PBE+U gives Rb2GdAgI6 (space group Fm-3m) a mean atomic volume of 45.2 A^3/atom.

As measured, VCoSi (Pnma) has a volume of 12.23 Å³/atom (293 K, diffraction). PBEsol predicts that VCoSi (space group P-62m) has a mean atomic volume of 11.7 A^3/atom.

Experimentally, SnSe2 (P-3m1) has a volume of 25.73 Å³/atom (diffraction). PBEsol predicts that tetragonal SnSe2 (stannic selenide) (space group P42/mnm) has a mean atomic volume of 27.5 A^3/atom.

WC gives GaBN2 (space group R3m) (at 20 GPa) a mean atomic volume of 8.2 A^3/atom.

PBE predicts that monoclinic ordered Cs0.5K0.5Cr2As2 (space group C2/m) (at p = 1 GPa) has a mean atomic volume of 20.6 A^3/atom.

PET-OMat-S (machine-learned potential) gives orthorhombic ordered Sc0.5Al0.25In0.25N (space group Imma) (at p = 9 GPa) a mean atomic volume of 10.8 A^3/atom.

SevenNet-l3i5 (machine-learned potential) gives trigonal BiSn2Cu7Ag2 (space group P3m1) (remark: doubtful: it relaxed to a cell whose proportions differ from the given one's by over 8%) a mean atomic volume of 16.5 A^3/atom.

Experimentally, Ni (Fm-3m) has a volume of 10.94 Å³/atom (diffraction). r²SCAN gives cubic Ni (nickel) (space group Im-3m) a mean atomic volume of 10.6 A^3/atom.

MACE-MPA-0 (machine-learned potential) gives monoclinic ordered NiSi0.25Ge0.75 (space group Pm) ((100) biaxial strain, ε = -2.4%) a mean atomic volume of 13.0 A^3/atom.

r2SCAN+rVV10 gives PbBi2TiO6 (space group R32) (at 6 GPa) a mean atomic volume of 15.0 A^3/atom.

PBE+D3(BJ) predicts that monoclinic ordered W0.5Mo0.5S1.75Se0.25 (space group Pm) (uniaxial [010] strain of -2%) has a mean atomic volume of 17.4 A^3/atom.

MACE-MPA-0 (machine-learned potential) gives Sc2BiAlO6 (space group R3) a mean atomic volume of 12.0 A^3/atom.

r²SCAN predicts that rhombohedral ordered NiHf0.5Ti0.5O3 (space group R3) ((0001) biaxial strain, ε = -1.6%) has a mean atomic volume of 10.4 A^3/atom.

PBE predicts that orthorhombic Ta3Zr2HfN6 (space group Pmm2) ((010) biaxial strain, ε = -0.5%) has a mean atomic volume of 11.3 A^3/atom.

PET-MAD-S 1.6 (machine-learned potential) gives trigonal Al3Ga3N5P (space group P3m1) (uniaxial [1-100] strain of -0.5%) a mean atomic volume of 12.1 A^3/atom.

PBE predicts that In4Al2P3Sb3 (space group P3m1) (+0.75% uniaxial strain along [0001]) has a mean atomic volume of 29.6 A^3/atom.

PBEsol gives monoclinic ordered Ta0.125Nb0.875C (space group P2/m) ((001) biaxial strain, ε = -1%) a mean atomic volume of 10.9 A^3/atom.

When unstrained CrN (Fm-3m) is measured, the volume is 8.92 Å³/atom (diffraction). PBEsol gives tetragonal CrN (chromium(III) nitride) (space group I4/mmm) ((001) biaxial strain, ε = +0.5%) a mean atomic volume of 8.5 A^3/atom.

PET-OMat-S (machine-learned potential) predicts that hexagonal MoFe2 (space group P63/mmc) ((10-10) biaxial strain, ε = +1%) has a mean atomic volume of 12.3 A^3/atom.

r²SCAN predicts that cubic Ti2LaCaO6 (space group Fm-3m) has a mean atomic volume of 11.8 A^3/atom.

Experimentally, Ti (Im-3m) has a volume of 17.68 Å³/atom (298 K, diffraction). PBEsol gives cubic Ti (titanium) (space group Im-3m) a mean atomic volume of 16.5 A^3/atom.

Measurements on NaYS2 (R-3m) find a volume of 22.49 Å³/atom (302 K, diffraction). PBE gives rhombohedral NaYS2 (sodium yttrium sulfide) (space group R-3m) a mean atomic volume of 22.9 A^3/atom.

GFN1-xTB (tight binding) predicts that monoclinic Ni3PdSi4 (space group Pm) (remark: doubtful: it relaxed to a cell whose proportions differ from the given one's by over 8%) has a mean atomic volume of 14.4 A^3/atom.

In the lab, SnO2 (P42/mnm) shows a volume of 11.97 Å³/atom (diffraction). PBE gives hexagonal SnO2 (tin(IV) oxide) (space group P6222) a mean atomic volume of 23.2 A^3/atom.